PET-OMAD-S+D3(BJ) (machine-learned potential) run on Ga₂Se₄Te (space group #12) finished: volume = 23.6 Å^3/atom
DFT-PBEsol run on perovskite LaNiO₃ (space group #167) finished: volume = 10.9 Å^3/atom; vs observed: volume 11.25 Å³/atom (diffraction)
SevenNet-0 (machine-learned potential) run on Zr4NiZn3 (space group P4/mmm) finished: volume = 18.1 Å^3/atom
r2SCAN-L run on CeO (space group Fm-3m) finished: volume = 15.5 Å^3/atom
MACE-MPA-0 (machine-learned potential) run on ordered BeZn₀.₅Cd₀.₅S₀.₅Te₁.₅ (space group #5) finished: volume = 25.3 Å^3/atom
r2SCAN+D3(BJ) run on PtSSe (space group #8) finished: volume = 19.8 Å^3/atom
DFT-HSE06 run on Ag2InGaTe4 (space group I-42m) finished: volume = 32.5 Å^3/atom
r2SCAN+D3(BJ) run on Br₂IOTa (space group #12) finished: volume = 27.8 Å^3/atom